1. monoclinic CDP in P2₁/m, no. 11: LDA calculated band gap 5.43 eV
2. 2H-MoSe2 in P63/mmc: r2SCAN0 calculated band gap 2.43 eV [measured: band gap = 1.1 eV (indirect)]
3. LuCd₄O₁₀B₃ in Cm, no. 8, on the r2SCAN structure: HSE06 calculated band gap 3.72 eV
4. Ag₂NbS₈P₂ in Pnma, no. 62: LAK calculated band gap 2.15 eV
5. brucite Mg(OH)2 in P-3m1: r2SCANh calculated band gap 6.16 eV
6. α-zinc phosphide: PBE0 calculated band gap 1.78 eV [measured: band gap = 1.5 eV (300 K, direct)]
7. Rb₃Sb₂Br₉ in P-3m1, no. 164, on the r2SCAN+rVV10 structure: DD-RSH-CAM with spin-orbit coupling calculated band gap 2.94 eV [measured: optical gap = 2.48 eV (at an unstated temperature)]
8. magnetoplumbite (lead hexaferrite), on the r2SCAN+U structure: CAM-B3LYP calculated band gap 5.84 eV [measured: band gap = 2.3 eV (n-type electrode)]
9. Hg₃Tl₂S₄ in C2/c, no. 15, on the r2SCAN+rVV10 structure: TASK calculated band gap 2.36 eV [measured: optical gap = 2.05 eV (at an unstated temperature)]
10. alpha′-V₂NaO₅: HSE06 calculated band gap 1.56 eV [measured: optical gap = 0.9 eV (single crystal, 300 K, ellipsometry)]
11. defect chalcopyrite CdIn2Te4 in I-4, on the r2SCAN+rVV10 structure: CAM-B3LYP calculated band gap 3.94 eV [measured: band gap = 1.15 eV (indirect)]
12. PbO (lead monoxide) in P4/nmm, no. 129: r2SCAN+D3 calculated band gap 1.60 eV [measured: band gap = 1.9 eV (tetragonal, indirect)]
13. BiVO2(SeO3)2 in P21/c, on the r2SCAN structure: mBJ calculated band gap 2.69 eV
14. ε-iron monosilicide: PBE calculated band gap 0.15 eV [measured: band gap = 0.06 eV (B20 cubic chiral, single crystal, electrical resistivity)]
15. cubic perovskite cesium calcium chloride in Pm-3m, no. 221, on the r2SCAN+rVV10 structure: LC-ωPBE calculated band gap 12.22 eV
16. AuRbI₃ in C2/m, no. 12, on the r2SCAN+rVV10 structure: HSE06 with spin-orbit coupling calculated band gap 0.78 eV [measured: band gap = 1.11 eV (distorted double perovskite, monoclinic, powder absorption spectroscopy)]
17. CeTl₂P₂S₇ in P2₁/c, no. 14: PBE0 calculated band gap 3.98 eV
18. zinc-blende cadmium telluride: HSE06 calculated band gap 1.48 eV [measured: band gap = 1.4 eV (298 K, direct)]
19. GGG (gadolinium gallium garnet): r2SCAN calculated band gap 4.05 eV [measured: band gap = 5.7 eV (garnet, 298 K)]
20. chalcopyrite silver aluminium sulfide: r2SCANh calculated band gap 3.18 eV [measured: band gap = 3.19 eV (single crystal, 300 K, thermoreflectance)]
21. Ce₂O₃ (cerium sesquioxide) in P-3m1, no. 164, on the r2SCAN+U structure: B3LYP calculated band gap 3.21 eV [measured: optical gap = 2.4 eV (at an unstated temperature, on a single crystal)]
22. chalcopyrite copper indium diselenide in I-42d, no. 122: HSE06+D3 calculated band gap 0.93 eV [measured: band gap = 1.0 eV]
23. A15 SnV₃: HSE06 calculated band gap 0.14 eV [measured: band gap = 0 eV (a metal, no gap)]
24. rock-salt calcium sulphide in Fm-3m, no. 225: HSEsol calculated band gap 3.24 eV [measured: band gap = 4.43 eV (roughly, an indirect gap between Γ and X, at an unstated temperature)]